First-principles data

DFT-PBEsol predicts that Ge₄Hf₂NbTa [Pmmm] (using the TaHf₂NbSi₄ cell parameters) has a density of states N(E) averaged over approximately E_F ± 0.2 eV of 0.425 states/eV per atom.

DFT-PBE gives CInSnV [P3m1] (pressure: 1 GPa) a density of states N(E) averaged over approximately E_F ± 0.2 eV of 0.632 states/eV per atom, a spin polarization P close to the Fermi level of 35.48 % and a max. atomic spin moment m_s of 0.351 μ_B.

DFT (LDA) gives KAlRu2O6 [Imm2] (remark: doubtful: the average over energy may be far from the value at the Fermi level itself, and can even change the other way) a density of states N(E) averaged over approximately E_F ± 0.2 eV of 0.655 states/eV per atom.

DFT (LDA) gives AgInLi₄Sn₂ [R-3m] (uniaxial [11-20] strain of -0.75%) a density of states N(E) averaged over approximately E_F ± 0.2 eV of 0.328 states/eV per atom.

DFT-PBEsol gives rock-salt ZrN [Fm-3m] (at 8 GPa) a density of states N(E) averaged over approximately E_F ± 0.2 eV of 0.316 states/eV per atom, a mean Fermi velocity ⟨v_F⟩ of 10.59 10⁵ m/s, a directionally averaged bare plasma frequency of 9.148 eV and a ⟨ρλ⟩ (orientational average) of 6.429 10⁻¹⁶ Ω m². Experimentally, ZrN (Fm-3m) has a plasma energy of 8.08 eV (film, Drude-Lorentz fit to a published dielectric function).

DFT-PBE predicts that Ge₃Ni₄Si [Pm] (ε_biax = +2.4% in the (010) plane) has a density of states N(E) averaged over approximately E_F ± 0.2 eV of 0.351 states/eV per atom and an average in-plane normal stress (+ tensile, − compressive) of 1.879 GPa.

rev-vdW-DF2 gives I₂Ni₂OS [Pmm2] (using the Ni₂OSBr₂ cell parameters) a density of states N(E) averaged over approximately E_F ± 0.2 eV of 0.630 states/eV per atom.

DFT (r2SCAN) predicts that Hf2CoNi2Si4 [Imm2] (at 6 GPa) has a density of states N(E) averaged over approximately E_F ± 0.2 eV of 0.410 states/eV per atom.